First-principles data

Crystal	Symmetry	Case	measured	Functional	Remark	Result
ordered In0.5Ga0.5Sb	P-4m2, No. 115	-	-	PET-OMat-S (machine-learned potential)	-	formation energy -0.11 eV per atom
Li7TaO6	R3, No. 146	uniaxial [0001] strain of -1.2%	-	PBEsol	-	static dielectric constant 12.7
ordered Mg0.75Zn0.25O	Pmm2, No. 25	external pressure of 8 GPa	-	LC-ωPBE	-	computed smallest direct gap 10.27 eV
Sr2CrNbO6	C2/m	at 6 GPa	-	r2SCAN	not the ground state	volume 11.9 Å³ per atom
ordered Cd0.4Zn0.6S0.2Te0.8	R3m, No. 160	-	-	Stillinger-Weber (force field)	-	bulk modulus 52 GPa
SnTe (tin telluride)	Pnma, No. 62	external pressure of 4 GPa	-	rev-vdW-DF2	-	density of states within about 0.2 eV of the Fermi level 0.086 states/eV per atom
rock-salt MgSe	Fm-3m	-1.5% uniaxial strain along [111]	-	PBEsol+D3	-	energy relative to the unstrained cell 1.651 meV/atom; uniaxial stress, positive in tension -1.686 GPa
Tl2TeCl2Br4	I4/m	-	-	PET-OMat-S (machine-learned potential)	without LO-TO splitting	highest zone-center phonon frequency 246 cm⁻¹
YAgSn2S4	P2/m	-	-	PET-OMat-S (machine-learned potential)	-	volume 23.4 Å³ per atom
TaGa2Al3	P-4m2, No. 115	-	-	SevenNet-0 (machine-learned potential)	-	elastic constant C44 0.41 GPa; Poisson's ratio (Hill average) 0.456
HgZn5S6	P3m1, No. 156	-	-	Stillinger-Weber (force field)	-	volume 20.6 Å³ per atom
V3NbN4	Pmm2, No. 25	-	-	r2SCAN	-	volume 9.1 Å³ per atom
Ga2Se3 (gallium(III) selenide)	I4_1md, No. 109	-	Ga2Se3 (β, Cc): band gap = 2.04 eV (77 K, indirect, electroabsorption)	HISS	-	computed band gap 3.25 eV
chalcopyrite MgSiN2	I-42d	+2% biaxial strain in the (001) plane	unstrained MgSiN2 (Pna21): band gap = 5.6 eV (X-ray emission and absorption)	HSE06	-	computed band gap 4.85 eV
WNbRuCu	P2/m, No. 10	-	-	r2SCAN	-	density of states within about 0.2 eV of the Fermi level 0.637 states/eV per atom; mean Fermi velocity 4.860 10⁵ m/s; Drude plasma energy (mean over directions) 5.859 eV; resistivity times mean free path, ρλ (mean over directions) 8.584 10⁻¹⁶ Ω m²
ordered Cd0.75Zn0.25Se0.75Te0.25	Cm, No. 8	-	-	PET-OMAD-S (machine-learned potential)	-	lowest optical phonon at the zone centre (negative if imaginary) 28.63 cm⁻¹
Heusler YPd2Sn	-	external pressure of 10 GPa	-	PBEsol+SOC	-	density of states within about 0.2 eV of the Fermi level 0.501 states/eV per atom; mean Fermi velocity 4.951 10⁵ m/s
Cu2HgSnSe2STe	Cm, No. 8	-	-	PBEsol	-	formation energy -0.23 eV per atom
Y3CuSnS7	P6_3, No. 173	+3% (0001) biaxial strain	-	r2SCAN	without LO-TO splitting	highest zone-center phonon frequency 401 cm⁻¹
ordered AlP0.75As0.25	P-4m2, No. 115	uniaxial [100] strain of +0.8%	-	r2SCAN	-	lattice constant c 11.00 Å; density 2.708 g/cm³; mean distance to the nearest neighbour 2.386 Å; shortest distance from Al to its first shell of neighbours 2.377 Å; longest distance from Al to its first shell of neighbours 2.439 Å; mean transverse strain -0.199 %
YZr4O9	P1, No. 1	external pressure of 7.5 GPa	-	r2SCAN	-	volume 11.8 Å³ per atom
ordered In0.75Ga0.25N	I-42m, No. 121	+3% (001) biaxial strain, out-of-plane dimension fixed	-	HSE06	-	computed band gap 0.65 eV
Rb2AuCuS2	C2/m, No. 12	-	-	PBEsol	-	bulk modulus 18 GPa
B1 magnesium telluride	-	-	MgTe (F-43m): band gap = 3.5 eV (quoted in the Experimental column of Table 1)	r2SCAN	-	computed smallest direct gap 2.831 eV
ZrAuCu2	Pmm2, No. 25	-	-	PBEsol	-	lowest optical phonon at the zone centre (negative if imaginary) 103.0 cm⁻¹; electron-phonon coupling constant λ 0.426; electrons' mean free path at 300 K 5.934 nm
ZrAgInSn	Pmmm, No. 47	-	-	r2SCAN	-	electron-phonon coupling constant λ 0.350; electrons' mean free path at 300 K 10.60 nm
K2PdH2	I4/mmm, No. 139	-	-	r2SCAN	-	static dielectric constant 8.9
Ti2Ru3Al	P4/mmm, No. 123	+1.2% (001) biaxial strain	-	PBEsol	-	lowest optical phonon at the zone centre (negative if imaginary) 111.6 cm⁻¹
SrCaPBr	R3m, No. 160	-	-	RPA@r2SCAN	-	formation energy -1.81 eV per atom
Mn2CoZn	P4mm	-	-	mBEEF	-	density of states within about 0.2 eV of the Fermi level 0.787 states/eV per atom; mean Fermi velocity 2.594 10⁵ m/s; spin polarisation near the Fermi level -53.66 %; largest spin moment on one atom 3.950 μB
chalcopyrite CuGaTe2	I-42d	-	band gap = 1.2 eV	r2SCAN0	-	computed band gap 2.32 eV
ScMgAu2	P4/mmm, No. 123	-	-	PBEsol	without LO-TO splitting	highest zone-center phonon frequency 256 cm⁻¹